Calculated properties

Sr2Pd [I4/mmm] by DFT-PBEsol (remark: without LO-TO splitting) => top optical phonon 137 cm⁻¹
zinc-blende indium nitride, (110) biaxial strain, ε = -3% by DFT-PBEsol (remark: without LO-TO splitting) => top optical phonon 481 cm⁻¹ [measured: InN (F-43m): highest zone-centre phonon 457 cm⁻¹ (film, Raman scattering)]